Simulation summary

Li2Pt (space group No. 194) by optB88-vdW -> volume 13.7 Å^3/atom [experimental value: Li2Pt (P6/mmm): volume 13.52 Å³/atom (diffraction)]
La2Au2SnAs (space group P-6m2), -3% biaxial strain in the (0001) plane by PBE -> DOS near EF (about ±0.2 eV) 0.969 states/eV per atom, E(ε) − E(0) 17.78 meV/atom, mean biaxial stress (tension positive) -3.596 GPa
AuCu2In3 (space group No. 164) by PET-OMat-S (machine-learned potential) -> Voigt–Reuss–Hill shear modulus 10.29 GPa, E_Hill 29.31 GPa, C11 70.65 GPa, C12 65.64 GPa, C13 49.66 GPa, C33 117.4 GPa
SrCuP (space group No. 194) by LDA -> formation enthalpy -0.89 eV/atom